formula, space group, system, method, result, observed
FeAs₄ (iron arsenide), #12, -, r2SCAN, volume 18.1 Å^3/atom, -
Gd-Au-Sn compound Gd₂Au₂Sn, #136, -, r2SCAN, ρ_calc 11.46 g cm⁻³; energy above the lowest-energy combination of other phases 36 meV atom⁻¹; atomization energy per atom 4.49 eV/atom; density of states at the Fermi energy 0.44 per eV per atom, -
Mn-Au compound Mn₂Au, #15, -, r2SCAN, highest magnetic moment on any atom 4.03 Bohr magnetons; μ_0M 0.01 T; spin polarization ratio at the Fermi energy (absolute value) 6 %; energy of the lowest non-ferromagnetic order relative to the ferromagnetic state -248 meV per magnetic atom, "Mn2Au (I4/mmm): ordered moment 4 μB (for Mn, roughly, by neutron diffraction, on a powder)"
K2Na8O5, I4/m, -, HSE06, "computed smallest direct band-gap energy E_g,dir 3.43 eV", -
KNiRuO₄ (potassium nickel ruthenium oxide), #2, -, r²SCAN+U, "computed smallest direct band-gap energy E_g,dir 1.09 eV", -
trirutile Fe₂TeO₆, -, -, PBE, highest magnetic moment on any atom 3.64 Bohr magnetons; μ_0M 0.00 T; energy of the lowest non-ferromagnetic order relative to the ferromagnetic state -86 meV per magnetic atom, "ordered moment 4.19 μB (powder, for Fe, 4.2 K, neutron diffraction)"
CsTl4BrF4, Cmmm, "gap: HSE06, wavelength: 589, thickness: 500", "an independent-particle absorption spectrum (r²SCAN+rVV10, shifted to HSE06's gap)", computed optical absorption edge minus bandgap 0.05 eV; polarization anisotropy of the absorption onset 0.40 eV; absorption coefficient at 589 nm 0.00 per μm; maximum theoretical power conversion efficiency (PCE) of a solar absorber layer 500 nm thick 0.6 %; refractive index n (λ = 589 nm) 2.05; birefringence at a wavelength of 589 nm 0.054, -
RbSi₃As₃, #10, -, r2SCAN, compression modulus 29 GPa, -
Cu2MoSe4, I-42m, -, HSE06, "computed smallest direct band-gap energy E_g,dir 1.78 eV", -
TiV₂I₆ (titanium vanadium iodide), #164, -, r²SCAN+U+rVV10, ρ_calc 5.08 g cm⁻³; energy above the lowest-energy combination of other phases 2 meV atom⁻¹, -
Cs2KAuF6, P4/mmm, -, r²SCAN+rVV10, ΔH_f -2.36 eV/atom, -
AgF₃ (silver fluoride), #167, -, PBE, ρ_calc 4.06 g cm⁻³; energy above the lowest-energy combination of other phases -49 meV atom⁻¹; atomization energy per atom 2.53 eV/atom; density of states at the Fermi energy 0.29 per eV per atom, -
ZnF2, R-3m, no spin, r²SCAN+rVV10, "computed smallest direct band-gap energy E_g,dir 4.73 eV", ZnF2 (P42/mnm): band gap 7.0 eV
La₄Gd₂Pb₂C (lanthanum gadolinium lead carbide), #139, -, r²SCAN+rVV10, compression modulus 50 GPa, -
chalcopyrite-type FeAgS₂, -, -, PBE, highest magnetic moment on any atom 2.97 Bohr magnetons; μ_0M 0.00 T; energy of the lowest non-ferromagnetic order relative to the ferromagnetic state -462 meV per magnetic atom, -
Rh₆BeAs₄ (rhodium beryllium arsenide), #187, -, r2SCAN, ρ_calc 9.25 g cm⁻³; energy above the lowest-energy combination of other phases 94 meV atom⁻¹; atomization energy per atom 4.83 eV/atom; density of states at the Fermi energy 0.42 per eV per atom, -